Within DFT (PBEsol), MgLi4P2 (P42/mnm) is found to have a volume of 14.6 Å³/atom.
Within DD-PBE0, Mg4ZnCdS6 (C2) is found to have a calculated smallest direct gap of 2.355 eV and a median energy of the optical transitions of 7.171 eV.
Within LAK, NaCdF3 (R3c) (ε_[11-20] = +2%, uniaxial) is found to have a median energy of the optical transitions of 12.59 eV.
Within r2SCAN meta-GGA, Sr2NiO2Cl2 (I4/mmm) (no spin) (remark: doubtful: it includes the strain energy of another functional's geometry) is found to have an energy relative to the ferromagnetic start of 63.78 meV per Ni atom.
C12H8AgN5Se3 (C2) was studied in r²SCAN+rVV10 (remark: doubtful: it includes the strain energy of another functional's geometry), where its formation energy equals 0.16 eV/atom.
Within SevenNet-0 (machine-learned potential), V2Au (C2/m) ((100) biaxial strain, ε = +0.5%) is found to have a volume of 14.9 Å³/atom.
Within MGGAC, CsCaSbCl6 (P312) (+1% biaxial strain parallel to (0001), zero out-of-plane strain) is found to have a median energy of the optical transitions of 8.842 eV.
In experiments on unstrained PuSb (Fm-3m), the saturation moment per atom is 0.34 μB (single crystal, 5 K, SQUID magnetization). Within PBEsol+SOC, rock-salt PuSb ((001) biaxial strain, ε = +2.25%) is found to have a magnetic moment of 2.34 μB/atom.
Within GAM, HgMg3S4 (R3m) is found to have a lowest optical phonon at the zone centre (negative if imaginary) of 35.41 cm⁻¹, a mean electronic relative permittivity of 4.608 and a long-wavelength refractive index (mean over directions) of 2.147.
Within HSE06+D3, C6H16B2Cl4N2 (P-1) ((001) biaxial strain, ε = +4.5%) is found to have a calculated smallest direct gap of 7.409 eV.
ruthenocene (C10H10Ru) (shear strain of +1.5% between the [100] and [001] directions) was studied in HSE06+D3, where its calculated smallest direct gap equals 5.181 eV, its energy relative to the unstrained cell equals 0.050 meV/atom and its shear stress equals 0.092 GPa.
Within PBE+U, Au2Ni2V2O11 (C2/m) is found to have a formation energy of -1.26 eV/atom.